Simulation summary

Crystal, Space group, Case, experiment, Theory, Remark, Volume [Å³/atom]
Sn2GeSiAs4, I-42m, -, -, HSE06, -, 25.3
BaCdGa, P63/mmc, -, -, PET-OMAD-S (machine-learned potential), -, 29.6
PrPdSn, P-62m, -, PrPdSn (Pnma): volume = 23.26 Å³/atom (diffraction), r2SCAN, -, 23.2
W3P, Pm-3n, -, -, r2SCAN+SOC, -, 14.7
tetragonal PbTiO3, -, -, "volume = 12.68 Å³/atom (298 K, diffraction)", r2SCAN, -, 13.0
SnO2, Pbca, +1.5% biaxial strain in the (001) plane, unstrained SnO2 (P42/mnm): volume = 11.92 Å³/atom (diffraction), HSE06, -, 11.0
La2YSn, P4/mmm, -, -, r2SCAN+SOC, -, 30.7
ZrSnSi2CGe3, Cm, -, -, HISS, -, 19.9
SnZnO2, P63mc, -, -, rVV10, -, 15.9
chalcopyrite Ga2AsP, I-42d, -, -, SOGGA, -, 21.1
Ti3Ir2Ga3, P-62m, -, -, r2SCAN, -, 15.7
HfZnAl2, Cmmm, -, -, rev-vdW-DF2, -, 16.5
Ba2ScO3, Immm, +0.75% uniaxial strain along [001], -, PBEsol, -, 18.0
ZrTaGe2Si2, C2/m, -, -, PBEsol, -, 16.2
SrZn2, Cmmm, -, SrZn2 (Imma): volume = 24.28 Å³/atom (diffraction), LDA, doubtful: the cell's symmetry or starting geometry may have kept it from a lower structure, 22.8
Ta2PtAl3, P63/mmc, -, -, EAM (force field), doubtful: it relaxed to a cell whose proportions differ from the given one's by over 8%, 16.9
AgAlTe2, P42/m, -, AgAlTe2 (I-42d): volume = 29.31 Å³/atom (diffraction), PBEsol+D3(BJ), -, 29.0
Mg3Ge2CN6, C2/m, -, -, PET-OMAD-S (machine-learned potential), -, 12.1
BaMgO2, P4/nmm, -, -, PBEsol, -, 14.8
Cs2AgBiCl6 double perovskite, -, (001) plane strained biaxially by -0.8%, "unstrained Cs2AgBiCl6 (Fm-3m): volume = 31.43 Å³/atom (293 K, diffraction)", PBEsol, -, 30.2
Zr2Mo3Al, R-3m, -, -, r2SCAN, -, 17.9
Ca2HgNSb, P4/mmm, -, -, rVV10, -, 22.5
KYS2, P-3m1, -, "KYS2 (R-3m): volume = 25.54 Å³/atom (293 K, diffraction)", r2SCAN, -, 26.3
SiGe, Fmmm, at 3 GPa, -, PET-OMAD-S (machine-learned potential), -, 21.6